| Crystal | Space group | System | Theory | Result | lab value |
|---|---|---|---|---|---|
| B1 lanthanum monosulfide | - | - | SCAN | volume 25.3 Å3/atom | volume 24.24 Å³/atom (diffraction) |
| monoclinic LaYSc2O6 | Cm | +2.25% strain along [100], no Poisson relaxation | DFT (LDA) | hole effective mass (harmonic mean over directions) 2.217 mₑ; energy difference ΔE with respect to the unstrained lattice 4.154 meV atom⁻¹; uniaxial stress (tension positive) 4.508 GPa | - |